Calculated properties

beta-Bi2Ti4O11 by PET-OMAD-S (machine-learned potential) → mean atomic volume 12 Å³ per atom [expt.: volume = 12.24 Å³/atom (diffraction)]
Co2Ni3Ag (P4/mmm) by EAM (force field) → mean atomic volume 12 Å³ per atom
K2I3Cl (P-1) by DFT-r2SCAN → mean atomic volume 45 Å³ per atom
Ga2B6N5P3 (P3m1) by PET-OMat-S (machine-learned potential) → mean atomic volume 10 Å³ per atom
SnGeS4 (I-4), (100)-plane biaxial strain: +3% by DFT (LDA) → mean atomic volume 24 Å³ per atom
Hg3Zn3Se4Te2 (Cm), pressure: 1.5 GPa by DFT-r2SCAN → mean atomic volume 27 Å³ per atom
GeS (P2_1/m) by DFT (LDA) → mean atomic volume 19 Å³ per atom [expt.: GeS (Pnma): volume = 20.48 Å³/atom (diffraction)]
Pt3Ni2Cu (P4/mmm) by DFT-PBEsol → mean atomic volume 13 Å³ per atom
Zn3Cd2In2S8 (F222), (001)-plane biaxial strain: -3.6% by DFT (LDA) → mean atomic volume 21 Å³ per atom
NaCdCl3 (Pm-3m) by CHGNet 0.3.0 (machine-learned potential) → mean atomic volume 29 Å³ per atom
TiZn (P4/mmm) by OFR2 → mean atomic volume 15 Å³ per atom
Hf2CuAl (Amm2) by DFT-HSE06 → mean atomic volume 18 Å³ per atom
TaZrWSi6 (Fmm2) by DFT-PBEsol → mean atomic volume 15 Å³ per atom
HfGe (Pnma) by DFT-HSE06 → mean atomic volume 18 Å³ per atom
Pt2CuIn (Fm-3m) by DFT-r2SCAN → mean atomic volume 16 Å³ per atom
TiF3 (Pm-3m) by PBEsol+U → mean atomic volume 15 Å³ per atom [expt.: TiF3 (R-3c): volume = 14.53 Å³/atom (diffraction)]